1. Li2MnN2 [P-3m1], O substituting for N, 1 in 18: r²SCAN+rVV10 (remark: doubtful: the moment doesn't fit the electron count, so bands are partly filled on this k-mesh) total spin magnetic moment of the cell 26.13 Bohr magnetons, largest atomic spin magnetic moment 2.616 Bohr magnetons
2. SnSi4Ge2C3 [Cm]: optB88-vdW enthalpy of formation 0.32 eV/atom
3. Hf1 Si4 Ti1 [No. 22]: PET-OMat-S (machine-learned potential) mixing enthalpy with respect to Fddd TiSi2 and Fddd HfSi2 27.39 meV per atom
4. KMnP [P4/nmm], Rb substituting for K, under -1.5% of biaxial strain in the (001) plane, 25% Rb: DFT (PBEsol) (remark: not the ground state) density of electronic states g(E) within roughly 0.4 eV on either side of the Fermi level 0.711 states/eV per atom, spin polarisation of the electronic states near the Fermi level -36.05 %, total spin magnetic moment of the cell 6.316 Bohr magnetons, largest atomic spin magnetic moment 1.597 Bohr magnetons
5. Al1 Bi2 O6 Ti1 [No. 148], (11-20) surface plane, 8.3 Å slab: DFT (PBEsol) density of electronic states g(E) within roughly 0.2 eV on either side of the Fermi level 0.161 states/eV per atom
6. TaMoS2Se2 [P-6m2], P substituting for S, under -3% of biaxial strain in the (0001) plane (on the ordered crystal's own axes), 1 in 8: PBE+D3(BJ) (remark: doubtful) density of electronic states g(E) within roughly 0.4 eV on either side of the Fermi level 0.513 states/eV per atom
7. C7 Ge1 [No. 215], neutral vacant germanium site (Va_Ge), Ge-rich environment, 64 atoms per supercell: DFT (r2SCAN) (remark: doubtful: it includes the strain energy of another functional's geometry) E_form 2.78 eV
8. Ge1 Hf1 N8 Si4 [No. 6], neutral vacant nitrogen site (Va_N) (site 8 of 8), 42 atoms per supercell: DFT (PBEsol) calculated largest gap near EF 1.515 eV, calculated highest occupied to lowest unoccupied eigenvalue gap 0.000 eV
9. Mo3 S4 Te4 W1 [No. 156], neutral tungsten-on-molybdenum antisite defect (W_Mo) (site 2 of 3), relative to the pure elements, supercell of 36 atoms: rev-vdW-DF2 (remark: doubtful: it includes the strain energy of another functional's geometry) E_form 0.16 eV
10. 2H-TaS2 [No. 194]: PBE+D3(BJ) cell parameter a 3.301 Å, c-axis lattice parameter 12.03 Å; vs measured: a = 3.315 Å (2H)
11. Ni3Ti-type TiPd3: DFT (PBE) enthalpy of formation -0.64 eV/atom; vs measured: formation enthalpy = -260 kJ/mol
12. Cd1 O2 Zn1 [No. 156], yttrium dopant on a cadmium site (Y_Cd), 1/9 substitution: DFT (PBEsol) substitution energy -5.53 eV